BEEF-vdW run on LuTaSe4 (P2/c) finished: volume = 25.3 Å³ per atom
r2SCAN run on BaSc3Al8 (P3m1) finished: resistivity at 300 K = 45.4 μΩ cm
GW (G0W0@r2SCAN) run on CsRb2Au3Bi2 (R-3m) finished: computed band gap = 1.56 eV
HSE06 run on ZnGaSn (Fmmm) (remark: doubtful: it relaxed to a cell whose proportions differ from the given one's by over 8%) finished: volume = 21.0 Å³ per atom
PBEsol run on Ta5WN6 (P-6) finished: elastic constant C33 = 668.0 GPa, elastic constant C44 = 185.3 GPa, Poisson's ratio (Hill average) = 0.282, longitudinal speed of sound in a polycrystal = 6.184 km/s, transverse speed of sound in a polycrystal = 3.406 km/s, elastic Debye temperature = 506.3 K
r2SCAN+SOC run on Pb3SiCl2 (C2/m) finished: density of states within about 0.4 eV of the Fermi level = 0.217 states/eV per atom
r2SCAN run on TaNbMoSi6 (P2) finished: energy of formation = -0.46 eV per atom
HSE06 run on NaAgCd4Ga2Se8 (Pm) finished: density = 5.074 g/cm³, mean distance to the nearest neighbour = 2.516 Å, lattice constant a = 6.970 Å, lattice constant b = 8.711 Å, lattice constant c = 7.286 Å, β of the conventional cell = 90.28 °
revTPSS run on Ni2CuIn (P4/mmm), in the Pd2CuIn lattice finished: net moment = 0.00 μB per atom
WC run on SiPt (Pm-3m) finished: density of states within about 0.4 eV of the Fermi level = 0.370 states/eV per atom
PET-OMat-S (machine-learned potential) run on YSc3In2N6 (P3m1), biaxially strained by +3% in the (10-10) plane finished: energy relative to the unstrained cell = 24.40 meV/atom, mean in-plane stress, positive in tension = 9.801 GPa
PBEsol run on In2GaP3 (R3) finished: computed smallest direct gap = 0.678 eV
PET-OMat-S (machine-learned potential) run on Cd3Zn3S2Se4 (P3m1) finished: energy of formation = -0.65 eV per atom
GAM run on LiICl2 (P63/mmc) (remark: doubtful) finished: static permittivity = 47.7
r2SCAN run on Cs2PbBr4 (C2/m) (remark: doubtful) finished: mean electron mass = 0.69 electron masses
r2SCAN run on ZrRuGa (P-62m) finished: density of states within about 0.2 eV of the Fermi level = 0.272 states/eV per atom
LDA run on Cs2MgZnAg2Se4 (C222) finished: energy of mixing from CsMgAgSe2 and CsZnAgSe2 in the Cmme structure = -1.809 meV/atom
r2SCAN run on MoNiSn (P63/mmc) (remark: doubtful: a missing or small moment may come from starting with too little spin, or none) finished: density of states within about 0.2 eV of the Fermi level = 1.131 states/eV per atom, Drude plasma energy (mean over directions) = 3.893 eV, Drude plasma energy (in the basal plane) = 3.937 eV, Drude plasma energy (along c) = 3.801 eV, resistivity times mean free path, ρλ (mean over directions) = 10.07 10⁻¹⁶ Ω m², resistivity times mean free path, ρλ (in the basal plane) = 10.31 10⁻¹⁶ Ω m²
WC run on Ti2Co3NiAl6 (I4mm) finished: computed band gap = 0.00 eV
r2SCAN run on AlB2-type HfB2 (P6/mmm), +2% uniaxial strain along [1-100], other dimensions held finished: computed band gap = 0.00 eV [expt.: unstrained HfB2 (P6/mmm): band gap 0 eV (a metal, no gap)]
r2SCAN run on HgSb2S2Cl2 (C2/m) finished: volume = 28.6 Å³ per atom
HSE06 run on ordered ZnS0.25Se0.75 (I-42m), +1% uniaxial deformation along [001] finished: computed smallest direct gap = 2.588 eV
HSE06 run on InGa3P2Sb2 (R3m) finished: computed band gap = 0.00 eV
PBE0 run on 1T-HfS2 (P-3m1), biaxially strained by +1.5% in the (0001) plane, cell otherwise fixed finished: computed band gap = 2.81 eV [expt.: unstrained HfS2 (P-3m1): band gap 1.9 eV]
r2SCAN+D4 run on Cs2SeI4 (I4/mmm) finished: volume = 51.3 Å³ per atom
PBEsol run on rutile-type ZrO2 (remark: without LO-TO splitting) finished: top optical phonon = 768 cm⁻¹ [expt.: ZrO2 (monoclinic, P21/c): highest zone-centre phonon 757 cm⁻¹ (highest Raman-active mode, Raman spectroscopy)]
r2SCAN+D3(BJ) run on Mg2V2O7 (C2/m) finished: volume = 11.9 Å³ per atom [expt.: Mg2V2O7 (P-1): volume 12.13 Å³/atom (diffraction)]
HSE06 run on ZnZr3 (P63/mmc) finished: volume = 20.7 Å³ per atom
GW (G0W0@PBE) run on ZrMoSe3Te (P3m1) finished: density of states within about 0.2 eV of the Fermi level = 0.332 states/eV per atom
HSE06 run on Au3CuAg2 (C2/m) finished: lowest optical phonon at the zone centre (negative if imaginary) = 64.79 cm⁻¹
optB88-vdW run on Ba2Al7Sn (P-4m2) finished: density of states within about 0.2 eV of the Fermi level = 0.272 states/eV per atom
r2SCAN run on half-Heusler ZrRhBi, biaxially strained by -1% in the (001) plane finished: static permittivity = 23.8